1. TlCrO2F2 (P21/m): PBE+U E_form -1.99 eV/atom
2. fluorite-type germanium oxide: DFT-r2SCAN E_form -1.10 eV/atom [measured: GeO2 (P3121): formation enthalpy = -550 kJ/mol (298 K, thermochemical tables)]
3. TiTaNbN3 (Imm2): PET-MAD-S 1.6 (machine-learned potential) E_form -1.42 eV/atom
4. Sc2Ge2Te5 (P-3m1): DFT-PBE (remark: doubtful: it includes the strain energy of another functional's geometry) E_form -0.67 eV/atom
5. MnCoGa2 (P4/mmm): DFT-PBE (remark: doubtful: it includes the strain energy of another functional's geometry) E_form -0.16 eV/atom
6. Ba2ZrTiO6 (P4mm), started as P4mm: DFT-PBE (remark: doubtful: it includes the strain energy of another functional's geometry) E_form -3.17 eV/atom
7. Ga8SeS7 (P3m1): PET-OMAD-S+D3(BJ) (machine-learned potential) E_form -0.70 eV/atom
8. Hf4Ti2SiGeO16 (P-4m2): DFT-PBE (remark: doubtful: it includes the strain energy of another functional's geometry) E_form -3.04 eV/atom
9. ZB gallium(III) arsenide: LAK E_form -0.49 eV/atom [measured: formation enthalpy = -17 kcal/mol (298 K)]
10. AuInCr4Se8 (F-43m): DFT-PBEsol E_form -0.43 eV/atom
11. MnCdTe2 (P-3m1): PET-OMat-S (machine-learned potential) E_form -0.18 eV/atom
12. Ni4HgGe (P-6m2): LAK (remark: doubtful: it includes the strain energy of another functional's geometry) E_form 0.30 eV/atom
13. silver(I) chloride (AgCl) (P63/mmc): DFT-PBEsol (remark: doubtful: it includes the strain energy of another functional's geometry) E_form -0.39 eV/atom [measured: AgCl (NaCl type, Fm-3m): formation enthalpy = -30.36 kcal/mol (298 K)]
14. Ta2W2TiC5 (I4/mmm): DFT-PBEsol E_form -0.43 eV/atom
15. PtAgCu2 (R3m): DFT-r2SCAN (remark: doubtful: it includes the strain energy of another functional's geometry) E_form -0.01 eV/atom
16. AgBiO2 (R-3m): SevenNet-0 (machine-learned potential) E_form -0.68 eV/atom